Simulation summary

- AlIn2GaTe2SeS (Cm): HSE06+D3(BJ) hole mass (harmonic mean over directions) 0.319 m_e, shear modulus (Hill average) 14.06 GPa, Young's modulus (Hill average) 36.44 GPa, highest zone-centre vibration of the computed cell 387.9 cm⁻¹, energy of mixing from In3GaTe2SeS and Al3GaTe2SeS in the Cm structure 6.759 meV/atom, Poisson's ratio (Hill average) 0.295
- tetragonal NbIr (P4/mmm), (110) in-plane biaxial strain of +0.8%: HSE06 (remark: without LO-TO splitting) top optical phonon 204 cm-1
- tetragonal LiZn₂GaAl (I4̄m2): PBEsol lowest optical phonon at the zone centre (negative if imaginary) 95.06 cm⁻¹
- MgCd4Se5 (R3m), -1.2% biaxial strain in the (0001) plane: LDA volume 27 Å³/atom
- triclinic Zn₂SnSiAs₃P (P1): MACE-MPA-0 (machine-learned potential) shear modulus (Hill average) 29.85 GPa, Young's modulus (Hill average) 78.21 GPa, highest zone-centre vibration of the computed cell 411.0 cm⁻¹, energy of mixing from Zn2SnSiAs4 and Zn2SnSiP4 in the I-4 structure -0.091 meV/atom, Poisson's ratio (Hill average) 0.310, longitudinal speed of sound in a polycrystal 4.793 km/s
- tetragonal lutetium tantalate (I4₁/a): r²SCAN density 9.803 g/cm³, lattice constant a 5.134 Å, lattice constant c 10.79 Å, mean distance from Ta to its 4 nearest neighbours 1.880 Å; vs experiment: LuTaO4 (phase not stated): density = 9.75 g/cm³
- tetragonal CaSn₂Sb (P4/mmm): PET-OMat-S (machine-learned potential) shear modulus (Hill average) 10.83 GPa, Young's modulus (Hill average) 29.99 GPa, elastic constant C11 53.99 GPa, elastic constant C12 39.32 GPa, elastic constant C13 38.03 GPa, elastic constant C33 51.94 GPa
- Ti6PdCd (Pm-3): PET-MAD-S 1.6 (machine-learned potential) (remark: without LO-TO splitting) top optical phonon 273 cm-1
- tetragonal LiNi₂P₂ (I4/mmm), (001) in-plane biaxial strain of +4.5%: r²SCAN volume 13 Å³/atom; vs experiment: unstrained LiNi2P2 (I4/mmm): volume = 13.04 Å³/atom (diffraction)
- monoclinic CsKScBiS₄ (P2/m): r²SCAN static permittivity 21
- rhombohedral BaTiO3 (R3m), +1.5% uniaxial strain along [11-20], other dimensions held: GW (G0W0 from HSE06) computed smallest direct gap 4.727 eV; vs experiment: unstrained BaTiO3 (tetragonal, P4mm): smallest direct gap = 3.05 eV (single crystal, 298 K, from k^2 extrapolation, optical absorption edge)
- BaPtSnGe2 (Fmm2): r²SCAN lattice constant a 6.672 Å, lattice constant b 6.702 Å, lattice constant c 10.52 Å, density 8.422 g/cm³, mean distance to the nearest neighbour 2.772 Å, mean distance from Sn to its 5 nearest neighbours 2.824 Å
- rhombohedral Na₄BaSb₂ (R3̄m): PBEsol energy of formation -0.6 eV/atom
- orthorhombic MgZnGeO₄ (Imma): WC energy of formation -2.1 eV/atom
- A15 V3Pt (Pm-3n), +2.4% biaxial strain in the (001) plane: MS-PBEl volume 14 Å³/atom; vs experiment: unstrained V3Pt (Pm-3n): volume = 13.89 Å³/atom (diffraction)
- Mg2HgZnS4 (P3m1): rev-vdW-DF2 computed smallest direct gap 1.032 eV
- orthorhombic ZrCoZn (Cmcm), -0.8% uniaxial strain parallel to [001]: r²SCAN longest distance from Zr to its first shell of neighbours 3.312 Å, mean transverse strain 0.261 %
- rhombohedral TlInBi₂S₄ (R3̄m), SL with (m, n) = (1, 1): mBEEF hole mass (harmonic mean over directions) 0.263 m_e
- 1T-HfSe2 (P-3m1), +0.8% uniaxial strain along [1-100]: rVV10 volume 26 Å³/atom
- SrNiCu2 (R3m): HSE06 volume 20 Å³/atom
- orthorhombic nitrogen (C222₁): r2SCAN+D3(BJ) lowest optical phonon at the zone centre (negative if imaginary) 37.41 cm⁻¹
- AlFeO3 (Amm2): HSE06 (remark: not the ground state; doubtful) energy of formation -2.3 eV/atom
- CsAgCaH4 (I4mm): PBEsol+D3(BJ) (remark: without LO-TO splitting) top optical phonon 1511 cm-1
- tetragonal Cu₃AlS₄ (I4̄2m), +2.25% uniaxial strain parallel to [001]: LDA density of states within about 0.2 eV of the Fermi level 0.675 states/eV per atom